Task: estimate the GGA-PBEsol result for SnSi$_{13}$ [R3].
Answer: transverse speed of sound in a polycrystal 4.564 km/s and elastic Debye temperature 546.9 K

Q: What does GGA-PBEsol give for In2GaN3 [Pm] (-1.2% uniaxial strain along [010])?
A: The energy relative to the unstrained cell is 1.174 meV/atom and the uniaxial stress, positive in tension is -2.160 GPa.

Task: estimate the GGA-PBEsol result for anatase IrO$_{2}$ [I4$_{1}$/amd].
Answer: volume 12 Å³/atom
In the lab, IrO2 (P42/mnm) shows a volume of 10.68 Å³/atom (diffraction).

Task: estimate the GGA-PBE result for YScV$_{2}$O$_{6}$ [P-3m1].
Answer: density of states within about 0.2 eV of the Fermi level 0.319 states/eV per atom, spin polarisation near the Fermi level 50.48 % and largest spin moment on one atom 1.484 μB

Task: estimate the RPBE result for a two-dimensional (2D) nanosheet of ordered W$_{0.5}$Mo$_{0.5}$Te$_{2}$ (biaxial in-plane strain ε = -0.8%).
Answer: theoretical band gap 1.1 eV

Task: estimate the r²SCAN result for Al$_{3}$As$_{2}$Sb [P3m1].
Answer: hole mass (harmonic mean over directions) 0.247 m_e

Task: estimate the HSE03 result for ordered Cd$_{0.5}$Zn$_{0.5}$O [P3m1].
Answer: theoretical smallest direct gap 1.222 eV

Q: What does PBE+D3(BJ) give for ordered ZrS$_{1.5}$Se$_{0.5}$ [Cm]?
A: The volume is 22 Å³/atom.

Q: What does HSE give for Nd$_{2}$CuO$_{4}$ [I4/mmm]?
A: The largest spin moment on one atom is 2.800 μB.
Experimentally, it has an ordered moment of 1.3 μB (for Nd, 0.4 K, neutron diffraction).

Task: estimate the GW (G0W0 from PBE) result for ordered Al$_{0.5}$Ga$_{0.5}$P$_{0.75}$As$_{0.25}$ [Pm].
Answer: theoretical band gap 1.9 eV

Task: estimate the MACE-MPA-0 (machine-learned potential) result for ordered ZrGe$_{0.5}$Si$_{0.5}$Te$_{4}$ [Pmmm] (remark: without LO-TO splitting).
Answer: highest zone-center phonon 204 cm-1

Task: estimate the GGA-PBEsol result for a two-dimensional (2D) nanosheet of ZrPtSe$_{3}$Te.
Answer: mean distance to the nearest neighbour 2.569 Å, height between the outermost atoms 3.501 Å, lattice constant a 3.726 Å, lattice constant b 6.179 Å and mean distance from the Pt site to its 6 nearest neighbours 2.579 Å